{"formula": "NbMoCN", "sg": "R3m", "xc": "DFT (r2SCAN)", "lattice constant a [Å]": 3.130, "lattice constant c [Å]": 15.29, "density [g/cm³]": 8.248, "mean distance to the nearest neighbour [Å]": 2.140, "shortest distance from C to its first shell of neighbours [Å]": 2.079, "longest distance from C to its first shell of neighbours [Å]": 2.191}
{"formula": "GaAl2As3", "sg": "Imm2", "case": "P = 4 GPa", "xc": "DFT (r2SCAN)", "lattice constant a [Å]": 3.950, "lattice constant b [Å]": 11.85, "lattice constant c [Å]": 5.581, "density [g/cm³]": 4.431, "mean distance to the nearest neighbour [Å]": 2.417, "shortest distance from Al to its first shell of neighbours [Å]": 2.417}
{"formula": "Ba3Ti2O7", "sg": "Fmm2", "case": "uniaxial [010] strain of -2.25%", "xc": "DFT (r2SCAN)", "lattice constant a [Å]": 5.745, "lattice constant b [Å]": 20.76, "lattice constant c [Å]": 5.770, "density [g/cm³]": 5.981, "mean distance to the nearest neighbour [Å]": 2.101, "shortest distance from Ba to its first shell of neighbours [Å]": 2.674}
{"formula": "Cs2AgBiBr6 double perovskite", "case": "P = 2 GPa", "measured": "Cs2AgBiBr6 (cubic double perovskite, Fm-3m) at ambient pressure: a = 11.25 Å (single crystal, 298 K)", "xc": "DFT (r2SCAN)", "lattice constant a [Å]": 11.09, "density [g/cm³]": 5.169, "mean distance to the nearest neighbour [Å]": 2.978, "shortest distance from Ag to its first shell of neighbours [Å]": 2.732, "longest distance from Ag to its first shell of neighbours [Å]": 2.732, "change in volume [%]": -6.408}
{"formula": "chalcopyrite CuGaS2", "case": "+0.75% biaxial strain parallel to (001)", "measured": "unstrained CuGaS2 (I-42d): a = 5.36 Å (298 K); unstrained CuGaS2 (gallite, I-42d): density 4.4 g/cm³ (calculated from crystal cell)", "xc": "hybrid DFT (HSE06)", "lattice constant a [Å]": 5.406, "lattice constant c [Å]": 10.44, "density [g/cm³]": 4.296, "mean distance to the nearest neighbour [Å]": 2.305, "shortest distance from S to its first shell of neighbours [Å]": 2.296, "longest distance from S to its first shell of neighbours [Å]": 2.334}
{"formula": "Y2In", "sg": "P63/mmc", "case": "uniaxial [1-100] strain of +1.2%", "measured": "unstrained Y2In (P63/mmc): a = 5.36, c = 6.765 Å (powder)", "xc": "DFT (r2SCAN)", "lattice constant a [Å]": 5.430, "lattice constant c [Å]": 6.769, "density [g/cm³]": 5.679, "mean distance to the nearest neighbour [Å]": 3.204, "shortest distance from Y to its first shell of neighbours [Å]": 3.113, "longest distance from Y to its first shell of neighbours [Å]": 3.604}
{"formula": "1T-HfSe2", "sg": "P-3m1", "case": "P = 1 GPa", "measured": "HfSe2 (P-3m1) at ambient pressure: density 7.46 g/cm³; HfSe2 (octahedral coordination, P-3m1) at ambient pressure: a = 3.748, c = 6.159 Å", "xc": "r2SCAN+D3(BJ)", "lattice constant a [Å]": 3.732, "lattice constant c [Å]": 6.084, "density [g/cm³]": 7.612, "mean distance to the nearest neighbour [Å]": 2.660, "mean distance from the Se site to its 3 nearest neighbours [Å]": 2.660}
{"formula": "ordered Ge0.5Si0.5O2", "sg": "Cmmm", "case": "P = 9 GPa", "xc": "DFT (r2SCAN)", "lattice constant a [Å]": 5.978, "lattice constant b [Å]": 6.037, "lattice constant c [Å]": 2.759, "density [g/cm³]": 5.495, "mean distance to the nearest neighbour [Å]": 1.785, "shortest distance from Si to its first shell of neighbours [Å]": 1.767}
{"formula": "VTe2", "sg": "P-6m2", "case": "+1% biaxial strain parallel to (0001)", "xc": "r2SCAN+rVV10", "lattice constant a [Å]": 3.640, "lattice constant c [Å]": 21.49, "density [g/cm³]": 6.184, "mean distance to the nearest neighbour [Å]": 2.718, "shortest distance from V to its first shell of neighbours [Å]": 2.717, "longest distance from V to its first shell of neighbours [Å]": 2.718}
{"formula": "Al7As5Sb2", "sg": "R3m", "xc": "hybrid DFT (HSE06)", "lattice constant a [Å]": 4.117, "lattice constant c [Å]": 70.67, "density [g/cm³]": 3.875, "mean distance to the nearest neighbour [Å]": 2.493, "shortest distance from Al to its first shell of neighbours [Å]": 2.462, "longest distance from Al to its first shell of neighbours [Å]": 2.658}
{"formula": "ZrAuAl", "sg": "F-43m", "xc": "DFT (r2SCAN)", "lattice constant a [Å]": 6.290, "density [g/cm³]": 8.412, "mean distance to the nearest neighbour [Å]": 2.724}
{"formula": "Zr2TiAu", "sg": "P42/mmc", "xc": "DFT (r2SCAN)", "lattice constant a [Å]": 5.387, "lattice constant c [Å]": 5.373, "density [g/cm³]": 9.101, "mean distance to the nearest neighbour [Å]": 2.743}
{"formula": "LiSb3O4Cl2", "sg": "Amm2", "case": "+3% biaxial strain parallel to (100)", "xc": "hybrid DFT (HSE06)", "lattice constant a [Å]": 5.264, "lattice constant b [Å]": 5.450, "lattice constant c [Å]": 12.18, "density [g/cm³]": 4.820, "mean distance to the nearest neighbour [Å]": 2.318, "shortest distance from Li to its first shell of neighbours [Å]": 2.075}
{"formula": "LiCu2BiS4", "sg": "I-42m", "case": "+1.5% biaxial strain in the (001) plane", "xc": "DFT (r2SCAN)", "lattice constant a [Å]": 5.586, "lattice constant c [Å]": 10.83, "density [g/cm³]": 4.632, "mean distance to the nearest neighbour [Å]": 2.346, "shortest distance from Li to its first shell of neighbours [Å]": 2.438, "longest distance from Li to its first shell of neighbours [Å]": 2.438}
{"formula": "ZrO2", "sg": "Pca21", "case": "-1% biaxial strain parallel to (010)", "measured": "ZrO2 (Pca21): a = 5.26, b = 5.068, c = 5.077 Å (diffraction, on the paper's own axes); unstrained ZrO2 (phase not stated): density 5.8 g/cm³ (engineering ceramic)", "xc": "DFT (r2SCAN)", "lattice constant a [Å]": 5.234, "lattice constant b [Å]": 5.108, "lattice constant c [Å]": 5.046, "density [g/cm³]": 6.066, "mean distance to the nearest neighbour [Å]": 2.069, "shortest distance from O to its first shell of neighbours [Å]": 2.041}
{"formula": "Mg3ZnO4", "sg": "I4/mmm", "xc": "DFT (r2SCAN)", "lattice constant a [Å]": 4.219, "lattice constant c [Å]": 8.455, "density [g/cm³]": 4.465, "mean distance to the nearest neighbour [Å]": 2.098}
{"formula": "ScGaAlN3", "sg": "P3m1", "case": "+0.75% biaxial strain parallel to (0001)", "xc": "DFT (r2SCAN)", "lattice constant a [Å]": 3.049, "lattice constant c [Å]": 7.328, "density [g/cm³]": 5.169, "mean distance to the nearest neighbour [Å]": 2.118, "shortest distance from Al to its first shell of neighbours [Å]": 2.090, "longest distance from Al to its first shell of neighbours [Å]": 2.093}
{"formula": "CaAs2", "sg": "P21/m", "xc": "DFT (r2SCAN)", "lattice constant a [Å]": 4.433, "lattice constant b [Å]": 3.759, "lattice constant c [Å]": 8.440, "density [g/cm³]": 4.536, "mean distance to the nearest neighbour [Å]": 2.693, "β of the conventional cell [°]": 98.64}
{"formula": "ordered AlTe0.75Se0.25At", "sg": "P1", "xc": "HSE06+D3", "lattice constant a [Å]": 8.222, "lattice constant b [Å]": 8.203, "lattice constant c [Å]": 8.631, "density [g/cm³]": 5.056, "mean distance to the nearest neighbour [Å]": 2.557, "shortest distance from Al to its first shell of neighbours [Å]": 2.454}
{"formula": "PtSnSe", "sg": "Pca21", "xc": "DFT (r2SCAN)", "lattice constant a [Å]": 6.320, "lattice constant b [Å]": 6.336, "lattice constant c [Å]": 6.295, "density [g/cm³]": 10.35, "mean distance to the nearest neighbour [Å]": 2.618}
{"formula": "AlB2-type CrB2", "sg": "P6/mmm", "measured": "a = 2.969, c = 3.066 Å (θ, AlB2 type), density 5.2 g/cm³ (ceramic, bulk density)", "xc": "DFT (r2SCAN)", "lattice constant a [Å]": 2.981, "lattice constant c [Å]": 3.056, "density [g/cm³]": 5.198, "mean distance to the nearest neighbour [Å]": 1.914}
{"formula": "YbOCl", "sg": "R-3m", "case": "at 6 GPa", "measured": "YbOCl (SmSI type, R-3m) at ambient pressure: a = 3.726 Å", "xc": "r2SCAN+D3(BJ)", "lattice constant a [Å]": 3.653, "lattice constant c [Å]": 25.91, "density [g/cm³]": 7.470, "mean distance to the nearest neighbour [Å]": 2.357, "shortest distance from Cl to its first shell of neighbours [Å]": 2.698, "longest distance from Cl to its first shell of neighbours [Å]": 2.698}
{"formula": "Nb3Au", "sg": "Pm-3n", "case": "+1.5% biaxial strain parallel to (111)", "measured": "unstrained Nb3Au (A15, Pm-3n): a = 5.21 Å", "xc": "DFT (r2SCAN)", "lattice constant a [Å]": 5.237, "density [g/cm³]": 11.01, "mean distance to the nearest neighbour [Å]": 2.693, "shortest distance from Nb to its first shell of neighbours [Å]": 2.619, "longest distance from Nb to its first shell of neighbours [Å]": 3.283, "strain normal to the (111) plane [%]": -1.872}
{"formula": "anatase TiO2", "sg": "I41/amd", "case": "+0.8% biaxial strain parallel to (001)", "measured": "unstrained TiO2 (anatase, I41/amd): a = 3.785, c = 9.514 Å, density 3895 kg/m³ (theoretical (X-ray) density)", "xc": "DFT (PBEsol)", "lattice constant a [Å]": 3.803, "lattice constant c [Å]": 9.450, "density [g/cm³]": 3.880, "mean distance to the nearest neighbour [Å]": 1.941, "shortest distance from O to its first shell of neighbours [Å]": 1.941, "longest distance from O to its first shell of neighbours [Å]": 1.976}